At the DD-RSH-CAM level, a $\mathrm{v_{Sb}}$ center in tetragonal ordered Ga$_{0.5}$Al$_{0.5}$Sb [I$\bar{4}$2d, No. 122] (remark: further charges may be stable) shows a trap level E$_{t}$ − E$_{v}$ (+/0) of 0.57 eV, a trap depth E$_{c}$ − E$_{t}$ (+/0) of 0.89 eV, a trap level E$_{t}$ − E$_{v}$ (0/-) of 0.65 eV, a trap depth E$_{c}$ − E$_{t}$ (0/-) of 0.82 eV, a trap level E$_{t}$ − E$_{v}$ (-/3-) of 0.82 eV and a trap depth E$_{c}$ − E$_{t}$ (-/3-) of 0.64 eV.
At the r2SCAN level, monoclinic HgAl$_{4}$O$_{7}$ [C2/c, No. 15] shows a V$_{zz}$(Hg) of -12.0 ×10²¹ V/m², an electric field gradient asymmetry η at the mercury nucleus of 0.16, an unsigned quadrupole coupling constant (QCC) of Hg of 112 MHz and a highest NQR transition frequency for Hg of 56.2 MHz.
Experiment gives CuNbO3 (C2/m) a smallest direct gap of 2.09 eV (powder, diffuse reflectance). Experiment gives CuNbO3 (monoclinic, C2/m) a band gap of 2.0 eV. According to GW (G0W0 from r2SCAN), monoclinic CuNbO$_{3}$ [P2$_{1}$/c, No. 14] has a computed E$_{g}$^dir of 1.61 eV, a computed band gap with SOC of 1.46 eV and a computed SOC-corrected minimum direct gap of 1.57 eV.
According to r2SCAN, the 193Ir Mössbauer spectrum of RhIrB [Fdd2] has a ΔE$_{Q}$(Ir) of 1.88 mm/s, a V$_{zz}$(Ir) of 11.5 ×10²¹ V/m² and an electric field gradient asymmetry η at the iridium nucleus of 0.62.
According to r2SCAN, tetragonal Sm$_{2}$Pd$_{2}$Pb [P4/mbm, No. 127] has a ΔH$_{f}$ of -0.89 eV atom⁻¹.
According to r2SCAN + SOC, tetragonal FeRh$_{9}$Zn$_{2}$ [P4/mmm, No. 123] has a Fe orbital moment for magnetization along the c axis of 0.065 μB and an orbital contribution to the Fe magnetic moment with spins oriented along the a axis of 0.057 μB.
According to r2SCAN with HSE06 band edges, a $\mathrm{O_{i}}$ center in monoclinic BaW$_{2}$TeO$_{9}$ [P2$_{1}$, No. 4] (under the most favorable growth conditions for the defect) (remark: further charges may be stable) has a defect formation energy E^f for a mid-gap Fermi level of 2.24 eV.
At the r2SCAN level, Ca(HSeO3)2·H2O [P-1] shows a polaron mass for electrons of 5.6 m_e.
At the r2SCAN level, orthorhombic TaRuPdPt [Pmmm, No. 47] shows an electric field gradient asymmetry η at the tantalum nucleus of 0.12.
At the r2SCAN+U level, triclinic MgW$_{4}$O$_{12}$ [P1, No. 1] shows an rms atomic displacement of magnesium per Cartesian direction at 298 K of 0.090 Å, an rms atomic displacement of tungsten per Cartesian direction at 298 K of 0.056 Å and an rms atomic displacement of oxygen per Cartesian direction at 298 K of 0.080 Å.
According to r2SCAN + SOC, orthorhombic Fe$_{14}$IrGe [Cmmm, No. 65] has an anisotropy constant K of 0.85 MJ/m³, a magnetocrystalline energy of 0.073 meV per magnetic atom, an anisotropy field of 0.93 T, a κ (magnetic hardness) of 0.45 and an upper bound on (BH)_max of 1013 kJ/m³.
According to HSE06 + SOC, mobile electrons in orthorhombic YAsTe [Pnma, No. 62] has a peak τ-scaled power factor σS²/τ at room temperature of 7.5 ×10¹⁰ W/(m K² s), a peak τ-scaled power factor σS²/τ at 600 K of 21 ×10¹⁰ W/(m K² s) and a peak τ-scaled power factor σS²/τ at 900 K of 38 ×10¹⁰ W/(m K² s).
At the r2SCAN level, the Mössbauer hyperfine parameters of 193Ir in cubic ordered Sr$_{0.5}$Ca$_{0.5}$Ir$_{2}$ [F$\bar{4}$3m, No. 216] shows a ΔE$_{Q}$(Ir) of -2.82 mm/s, a V$_{zz}$(Ir) of -18.3 ×10²¹ V/m² and an electric field gradient asymmetry η at the iridium nucleus of 0.00.
According to r2SCAN+U, orthorhombic Ba$_{2}$FeInO$_{5}$ [Cmc2$_{1}$, No. 36] has a root-mean-square displacement of barium atoms along a at 298 K of 0.076 Å, a r.m.s. amplitude of vibration of barium parallel to the b axis at 298 K of 0.097 Å, a u$_{rms}$ of Ba along c at 298 K of 0.098 Å, a root-mean-square displacement of iron atoms along a at 298 K of 0.069 Å, a r.m.s. amplitude of vibration of iron parallel to the b axis at 298 K of 0.090 Å and a u$_{rms}$ of Fe along c at 298 K of 0.085 Å.
According to r2SCAN, monoclinic CaMg$_{3}$Pt [P2$_{1}$/m, No. 11] has a V$_{zz}$(Pt) of 15.2 ×10²¹ V/m² and an electric field gradient asymmetry η at the platinum nucleus of 0.65.
At the r2SCAN level, orthorhombic SrCaSn [Pnma, No. 62] shows an effective mass of the hole polaron of 0.53 m_e.
At the r2SCAN level, SrMgPt2Sn [I-4m2] shows a V$_{zz}$(Pt) of -20.6 ×10²¹ V/m² and an electric field gradient asymmetry η at the platinum nucleus of 0.98.
According to r2SCAN, the 193Ir Mössbauer spectrum of Ca2MgIr3 [P63/mmc] has a ΔE$_{Q}$(Ir) of -3.98 mm/s, a V$_{zz}$(Ir) of -24.6 ×10²¹ V/m² and an electric field gradient asymmetry η at the iridium nucleus of 0.54.
According to r2SCAN + SOC, orthorhombic NbFeSi [Pnma, No. 62] has an anisotropy constant K of 0.26 MJ/m³ and a magnetocrystalline energy of 0.068 meV per magnetic atom.
At the r2SCAN level, tetragonal ScZrFe$_{2}$ [P4/mmm, No. 123] shows a Curie point T$_{c}$ of 761 K, a T$_{MFA}$ of 1230 K, a T$_{CW}$ of 1230 K, a total magnon bandwidth W$_{mag}$ of 904 meV, a magnon stiffness constant D of 1010 meV Å² and an A$_{ex}$ of 16 pJ/m.
At the r2SCAN+rVV10 level, monoclinic Ag$_{3}$SbSe$_{2}$S$_{2}$ [C2, No. 5] shows a root-mean-square displacement of selenium atoms along a at 298 K of 0.147 Å, a r.m.s. amplitude of vibration of selenium parallel to the b axis at 298 K of 0.145 Å, a u$_{rms}$ of Se along c at 298 K of 0.136 Å, a root-mean-square displacement of sulfur atoms along a at 298 K of 0.136 Å, a r.m.s. amplitude of vibration of sulfur parallel to the b axis at 298 K of 0.134 Å and a u$_{rms}$ of S along c at 298 K of 0.129 Å.
According to r2SCAN+rVV10, a Pd$_{7}$Se$_{4}$(010)/TeO$_{2}$(100) stack (remark: this method failed a lab check: work of separation) has an ideal work of separation of 0.34 J/m².
According to r2SCAN+rVV10, orthorhombic CdPaI$_{2}$F$_{6}$ [Cmmm, No. 65] has a visible transmittance T$_{vis}$ at a film thickness of 10 nm of 86 %.
According to r2SCAN + SOC, orthorhombic Pd$_{3}$Ag [Imm2, No. 44] has an anisotropy constant K of 0.26 MJ/m³ and a magnetocrystalline energy of 0.033 meV per magnetic atom.
At the r2SCAN level, rhombohedral Ra$_{2}$AmTaO$_{6}$ [R$\bar{3}$, No. 148] shows a ΔH$_{f}$ of -3.20 eV atom⁻¹.
At the HSE06 + SOC level, holes in the valence band of tetradymite Bi$_{2}$Te$_{2}$S shows a thermoelectric power (TEP) at 900 K with doping of 1e+18 per cubic centimetre of -37 μV K⁻¹ and a thermoelectric power (TEP) at 900 K with doping of 1e+19 per cubic centimetre of 75 μV K⁻¹.
At the r2SCAN level, tetragonal VRh$_{4}$Pt$_{4}$ [I4/mmm, No. 139] shows a V$_{zz}$(Pt) of -2.14 ×10²¹ V/m² and an electric field gradient asymmetry η at the platinum nucleus of 0.03.
According to r2SCAN, the Mössbauer hyperfine parameters of 193Ir in monoclinic CoNiIr$_{2}$ [C2/m, No. 12] has a ΔE$_{Q}$(Ir) of 0.66 mm/s, a V$_{zz}$(Ir) of 4.22 ×10²¹ V/m² and an electric field gradient asymmetry η at the iridium nucleus of 0.29.
According to r2SCAN, the Mössbauer hyperfine parameters of 193Ir in monoclinic Ta$_{2}$IrSi$_{2}$ [C2/m, No. 12] has a ΔE$_{Q}$(Ir) of 2.23 mm/s, a V$_{zz}$(Ir) of 12.7 ×10²¹ V/m² and an electric field gradient asymmetry η at the iridium nucleus of 0.95.
According to r2SCAN+rVV10, Ca2InBiAs [P21/m] has a visible transmittance T$_{vis}$ at a film thickness of 10 nm of 42 %.
At the GW (G0W0 from r2SCAN) level, rhombohedral Cu$_{3}$NbTeSe$_{3}$ [R3m, No. 160] shows a computed bandgap of 2.05 eV.
According to r2SCAN, tetragonal RhIr$_{2}$InB [P4/mmm, No. 123] has a V$_{zz}$(Rh) of -0.24 ×10²¹ V/m², a V$_{zz}$(Ir) of -18.2 ×10²¹ V/m², an electric field gradient asymmetry η at the iridium nucleus of 0.18, an unsigned quadrupole coupling constant (QCC) of Ir of 358 MHz and a highest NQR transition frequency for Ir of 180 MHz.